Simulation summary

MoSeTe (#186) | r2SCAN+rVV10 | bulk modulus B0 46 GPa
Ti2PbC (P63/mmc) | r²SCAN | bulk modulus B0 129 GPa
TbFeO3 (Pnma) | r2SCAN+U | bulk modulus B0 196 GPa; vs measured: bulk modulus = 181 GPa (orthorhombic perovskite, powder, synchrotron XRD in diamond anvil cell)
Au5ZnIn (Cmcm) | r²SCAN | bulk modulus B0 126 GPa